formula & space group & system & functional & remark & result & experiment \\
\hline
BaCdGa$_3$ & F222 & - & DFT-r2SCAN & - & volume 24 Å³/atom & - \\
Zr$_4$AgCu & P4/mmm & - & DFT-r2SCAN & without LO-TO splitting & highest zone-center phonon 209 cm-1 & - \\
CSi3 & P-3m1 & - & DFT-PBEsol & - & volume 15 Å³/atom & - \\
wolframite indium tantalate & - & +1% equibiaxial strain in (001), other strain components zero & DFT-PBEsol & - & lowest optical phonon at the zone centre (negative if imaginary) 102.1 cm⁻¹ & - \\
Ta$_2$Se$_3$ & P2$_1$/m & (010) in-plane biaxial strain of -1% & DFT-r2SCAN & - & volume 20 Å³/atom & - \\
beta-gallium oxide & - & -1% [010] uniaxial strain & WC & - & energy relative to the unstrained cell 0.868 meV/atom; uniaxial stress, positive in tension -2.561 GPa & - \\
NiPdAg$_2$O$_4$ & P2/m & - & DFT-HSE06 & - & bulk modulus 134 GPa & - \\
RhSi & P21/c & - & DFT-PBEsol & - & volume 13 Å³/atom & volume = 13.04 Å³/atom (diffraction) \\
CdPbSb$_2$ & I$\bar{4}$2d & - & DFT-r2SCAN & - & density 6.381 g/cm³; mean distance to the nearest neighbour 2.853 Å; lattice constant a 6.638 Å; lattice constant c 13.30 Å; mean distance from Pb to its 4 nearest neighbours 2.926 Å & - \\
InTe & P-6m2 & - & PBEsol+D3 & - & calculated band gap 0.2 eV & InTe (tetragonal TlSe-type, I4/mcm): band gap = 0.4 eV (77 K, scanning tunnelling spectroscopy) \\
Mg$_2$Zn$_3$SSe$_4$ & R3m & (10$\bar{1}$0) in-plane biaxial strain of +1.6% & DFT-PBEsol & - & volume 24 Å³/atom & - \\
AgCuCdSnSeS3 & P1 & - & DFT-r2SCAN & - & formation energy -0.5 eV/atom & - \\